- InAlS2 (space group Ima2): r2SCAN+D3(BJ) atomic volume 23 Å³/atom
- MgNb2Ir3 (space group P4/mmm): r2SCAN atomic volume 16 Å³/atom
- Ta2O5 (space group Pbam): BEEF-vdW atomic volume 17 Å³/atom [measured: Ta2O5 (Pmmm): volume = 12.73 Å³/atom (diffraction)]
- AgHfZn4 (space group P6/mmm): PET-OMAD-S (machine-learned potential) atomic volume 16 Å³/atom